DFT results

CaNiAu5As3 in Cmc21; r2SCAN meta-GGA; D$_{calc}$ 11.45 g cm⁻³; formation energy with respect to competing phases 165 meV/atom; cohesive energy (E$_{coh}$) 3.46 eV atom⁻¹; Fermi-level density of states 0.33 per eV per atom
Ba$_{3}$Cd$_{2}$Sc$_{2}$P$_{2}$O$_{5}$ (105) surface in I4/mmm; r2SCAN meta-GGA (remark: may be polar); γ$_{surf}$ 0.95 J/m2
Ni(BF$_{4}$)F$_{2}$ in P$\bar{1}$; r²SCAN+U; volume 13.1 A^3/atom
Cu2TbAg6K5F32 in P2, (10-1) surface; r2SCAN meta-GGA (remark: may be polar); γ$_{surf}$ 0.36 J/m2
Bi$_{2}$CuInO$_{6}$ in Pbam; r²SCAN+rVV10; net magnetization 0.00 μB/atom
Mg$_{5}$Fe$_{2}$O$_{8}$ in P$\bar{3}$m1; HSE06 hybrid DFT; calculated direct band gap 3.39 eV; D$_{calc}$ 3.79 g cm⁻³; formation energy with respect to competing phases 70 meV/atom
ThFe$_{2}$GeSi in I4mm; r2SCAN meta-GGA; D$_{calc}$ 8.66 g cm⁻³; cohesive energy (E$_{coh}$) 5.25 eV atom⁻¹; Fermi-level density of states 0.426 per eV per atom
ScZr$_{3}$N$_{5}$ in C2/m; r2SCAN meta-GGA; D$_{calc}$ 5.94 g cm⁻³; formation energy with respect to competing phases 25 meV/atom; cohesive energy (E$_{coh}$) 6.87 eV atom⁻¹
SrW5Si3 in P4mm; r2SCAN meta-GGA; D$_{calc}$ 11.51 g cm⁻³; formation energy with respect to competing phases 175 meV/atom; cohesive energy (E$_{coh}$) 6.23 eV atom⁻¹; Fermi-level density of states 0.42 per eV per atom
In$_{5}$C$_{3}$ in P$\bar{3}$m1; r2SCAN meta-GGA; D$_{calc}$ 5.94 g cm⁻³; cohesive energy (E$_{coh}$) 4.33 eV atom⁻¹; Fermi-level density of states 0.27 per eV per atom
Ca2MgO3 in P2/m; r2SCAN meta-GGA; volume 13.2 A^3/atom
La$_{2}$V$_{2}$Ge$_{3}$ in P2/m; r2SCAN meta-GGA; maximum local magnetic moment 1.81 Bohr magnetons; saturation magnetic polarisation J$_{s}$ 0.00 T; spin polarization ratio at the Fermi energy (absolute value) 0.00 %; E(lowest non-FM order) − E(FM) -15 meV per magnetic atom
V$_{3}$Ni$_{20}$B$_{6}$ in Fm$\bar{3}$m; r2SCAN meta-GGA; volume 9.6 A^3/atom
SF$_{2}$ in P4$_{2}$/mnm; diffusion Monte Carlo on cohesion (with LDA's fixed nodes, against r²SCAN); DMC correction to the cohesive energy -0.20 eV atom⁻¹
BiTi$_{2}$O$_{6}$ in P$\bar{1}$; r²SCAN+rVV10; formation energy -2.64 eV atom⁻¹
Nb$_{4}$Mn$_{6}$NiBe in P$\bar{3}$m1; DFT (PBEsol); formation energy -0.20 eV atom⁻¹
Li$_{2}$V$_{3}$O$_{5}$ in P4$_{2}$/m; HSE06 hybrid DFT; net magnetization 0.00 μB/atom
TiIn$_{2}$Ge in Cmcm; r2SCAN meta-GGA; formation energy -0.11 eV atom⁻¹
MnFe6Sc4GaO18 in P21/c; r²SCAN+U+rVV10; energy gain of noncollinear order over the lowest collinear state 11.3 meV per magnetic atom; energy lowering due to spin noncollinearity with the structure frozen 9.0 meV per magnetic atom; noncoplanar stabilization energy relative to the most stable coplanar or collinear spin configuration 0.0 meV per magnetic atom; energy gain of the lowest magnetic state found (collinear or noncollinear) over the trial's own order 11.3 meV per magnetic atom; angle between moments on the nearest non-collinearly aligned neighbours 126 degrees; net magnetisation per magnetic atom with non-collinear spins allowed 0.42 Bohr magnetons
Zr$_{3}$Cu$_{5}$ in Fmm2; r2SCAN meta-GGA; calculated VBM–CBM gap 0.00 eV
Ag$_{3}$F$_{8}$ in P2$_{1}$/c; r2SCAN meta-GGA; volume 13.6 A^3/atom [lab value: volume = 13.71 Å³/atom (diffraction)]
CaMnBeP$_{2}$ (201) surface in P2$_{1}$/m; r2SCAN meta-GGA; γ$_{surf}$ 0.63 J/m2
Mo$_{6}$OsSi in Pm$\bar{3}$; r2SCAN meta-GGA; D$_{calc}$ 10.97 g cm⁻³; formation energy with respect to competing phases 43 meV/atom; cohesive energy (E$_{coh}$) 5.95 eV atom⁻¹; Fermi-level density of states 0.88 per eV per atom
CaMoFe in Cmcm; r2SCAN meta-GGA; maximum local magnetic moment 3.02 Bohr magnetons; saturation magnetic polarisation J$_{s}$ 0.00 T; spin polarization ratio at the Fermi energy (absolute value) 0.00 %; E(lowest non-FM order) − E(FM) -9 meV per magnetic atom
MnCoGe$_{2}$ in P2$_{1}$/m; r2SCAN meta-GGA; volume 14.5 A^3/atom
Pr2RhPt3 in P63/mmc; r2SCAN meta-GGA; Pt d-projected density of states at the Fermi level 0.44 per eV per Pt atom
UOs3B in Pm-3m, (211) surface; DFT (PBEsol); γ$_{surf}$ 2.49 J/m2
Ta$_{2}$WNi$_{9}$ in I4/mmm; r2SCAN meta-GGA; shear elastic modulus 107 GPa; tensile modulus 282 GPa
Li$_{2}$CaNiS$_{3}$ in R3m; r2SCAN meta-GGA; shear elastic modulus 38 GPa; tensile modulus 95 GPa
NaReSiO6 in P-1; r2SCAN meta-GGA; volume 14.8 A^3/atom
Fe$_{21}$Ga$_{7}$O$_{40}$ in C2; r²SCAN+U; D$_{calc}$ 5.23 g cm⁻³; formation energy with respect to competing phases 29 meV/atom
Ba$_{3}$Zn$_{3}$Bi$_{4}$ in Cm; r2SCAN meta-GGA; D$_{calc}$ 7.06 g cm⁻³; formation energy with respect to competing phases 62 meV/atom; cohesive energy (E$_{coh}$) 2.63 eV atom⁻¹; Fermi-level density of states 0.09 per eV per atom